Hf₄CsO₇N (No. 84)
functional: DFT-r2SCAN
formation energy from the elements: -3.28 eV/atom

Sc2Ti5MoN8 (C2/m)
functional: DFT-r2SCAN
formation energy from the elements: -1.80 eV/atom

NiCs₂As₂ (No. 63)
functional: DFT-r2SCAN
formation energy from the elements: -0.55 eV/atom

Hf2CI2 (P-3m1)
functional: r2SCAN+rVV10
formation energy from the elements: -0.98 eV/atom

TaSrRb₂O₃F₃ (No. 160)
functional: DFT-r2SCAN
formation energy from the elements: -3.24 eV/atom

ordered K₀.₂₅Na₀.₇₅PtAsS₂ (No. 1)
functional: rev-vdW-DF2
formation energy from the elements: -0.67 eV/atom

Nb₂Ca₄O₉ (No. 165), spin-unpolarized
functional: DFT-r2SCAN
formation energy from the elements: -3.23 eV/atom

Y₂O₇Se₂ (No. 87)
functional: DFT-r2SCAN
formation energy from the elements: -2.28 eV/atom

Au₃Y (No. 59)
functional: DFT-r2SCAN
formation energy from the elements: -0.76 eV/atom

WTa₂InSe₆ (No. 174)
functional: DFT-r2SCAN
formation energy from the elements: -0.76 eV/atom

Sn₅Al₁₂CdO₂₄ (No. 6)
functional: r2SCANh
formation energy from the elements: -2.66 eV/atom

Zn₁₄AgLi (No. 38)
functional: DFT-r2SCAN
formation energy from the elements: -0.03 eV/atom

Y3SiN4F (I4/mcm)
functional: DFT-r2SCAN
formation energy from the elements: -2.10 eV/atom

BaNb2O3 (Cmcm)
functional: DFT-r2SCAN
formation energy from the elements: -2.50 eV/atom

PbS2 (I4/mcm)
functional: DFT-r2SCAN
formation energy from the elements: -0.40 eV/atom

Hf₂GeTeS₄ (No. 156)
functional: DFT-HSE06
formation energy from the elements: -1.30 eV/atom

α-AlLiO₂ (No. 166)
functional: DFT-r2SCAN
formation energy from the elements: -2.97 eV/atom
lab value: AlLiO2 (phase not stated): formation enthalpy = -1189.6 kJ/mol (298 K)

CoNi8Cu6 (I4/m)
functional: DFT-r2SCAN
formation energy from the elements: 0.05 eV/atom

AlO(OH) (Cmc21)
functional: DFT-r2SCAN
formation energy from the elements: -2.49 eV/atom
lab value: formation enthalpy = -994.2 kJ/mol (powder, 298 K, high-temperature oxide-melt drop solution calorimetry)

β-V₂N
functional: DFT-r2SCAN
formation energy from the elements: -1.09 eV/atom
lab value: formation enthalpy = -264.5 kJ/mol (298 K)

Ni₉Mg₂Nd (No. 166)
functional: DFT-r2SCAN
formation energy from the elements: -0.20 eV/atom

PoO2 (Fm-3m)
functional: DFT-r2SCAN
formation energy from the elements: -1.01 eV/atom
lab value: formation enthalpy = -252 kJ/mol (cubic, 298.15 K)

ReRbO₄ (No. 62)
functional: r2SCAN+rVV10
formation energy from the elements: -2.05 eV/atom
lab value: ReRbO4 (I41/a): formation enthalpy = -256.9 kcal/mol, or -1.857 eV/atom (298 K)

Os₂La₄Si₂SbO₂Br (No. 129)
functional: r2SCAN+rVV10
formation energy from the elements: -1.90 eV/atom

FeMnB₂ (No. 26)
functional: DFT-r2SCAN
formation energy from the elements: -0.37 eV/atom

Ra3SnSi3Se (Cm)
functional: r2SCAN+rVV10
formation energy from the elements: -0.89 eV/atom

Al₂Ca₂O₅ (No. 53)
functional: DFT-r2SCAN
formation energy from the elements: -3.13 eV/atom
lab value: Al2Ca2O5 (phase not stated): formation enthalpy = -704 kcal/mol (298 K)

Ti4B2O11 (P2/c)
functional: DFT-r2SCAN
formation energy from the elements: -3.03 eV/atom

LiAsTeO₆ (No. 163)
functional: r2SCAN+rVV10
formation energy from the elements: -1.44 eV/atom

tapiolite-(Mn) (Ta₂MnO₆)
functional: r2SCAN+U
formation energy from the elements: -2.99 eV/atom

LaSrSbSe₄ (No. 62)
functional: r2SCAN+rVV10
formation energy from the elements: -1.63 eV/atom

AlInO₃ (No. 160)
functional: DFT-r2SCAN
formation energy from the elements: -2.54 eV/atom